Simulation summary

In3BP2Sb2 (space group Pm) | MS1 | density of states within about 0.2 eV of the Fermi level 0.389 states/eV per atom
Rb2CaMgSb2 (space group No. 115), under uniaxial strain of +0.5% in the [001] direction | PBEsol | mean electron effective mass 0.16 m_e
antiperovskite Ba3SnO | MACE-MPA-0 (machine-learned potential) | volume 33.2 Å³/atom; vs experiment: volume 32.34 Å³/atom (diffraction)
ordered CdSe0.5Te0.5 (space group No. 156), ε_biax = +2% in the (11-20) plane | PET-OMAD-S (machine-learned potential) | volume 31.7 Å³/atom
MgRuNi2C (space group No. 123) | PBEsol | density of states within about 0.2 eV of the Fermi level 0.291 states/eV per atom | shear modulus (Hill average) 107.3 GPa | Young's modulus (Hill average) 275.3 GPa | elastic constant C11 364.3 GPa | elastic constant C12 119.9 GPa | elastic constant C13 108.6 GPa
HfO (space group No. 189), under uniaxial strain of -1% in the [11-20] direction | r2SCAN | volume 12.4 Å³/atom
MnFe14Al (space group Cmmm), +0.5% uniaxial strain along [001] | PBEsol | longest distance from Al to its first shell of neighbours 2.791 Å | mean transverse strain -0.134 %
Ni3Zn3Ga2 (space group No. 47) | HSE06 | formation energy -0.26 eV/atom
SnPtO4 (space group No. 65), ε_biax = -0.75% in the (100) plane | r²SCAN+D3(BJ) | volume 11.3 Å³/atom
Ba3SnF2 (space group No. 63), at 1 GPa | optPBE-vdW | onset of strong absorption (10 per μm) 1.054 eV | reflectance at 589 nm 42.90 % | refractive index at 589 nm 2.534 | extinction coefficient at 589 nm 2.294 | refractive index at 193 nm 0.793 | extinction coefficient at 193 nm 0.605
Cl (space group No. 64) | LDA | mean electron effective mass 4.22 m_e
SrCuO6I (space group No. 163), ε_biax = -3% in the (0001) plane | PBEsol (remark: doubtful: the average over energy may be far from the value at the Fermi level itself, and can even change the other way) | density of states within about 0.4 eV of the Fermi level 0.559 states/eV per atom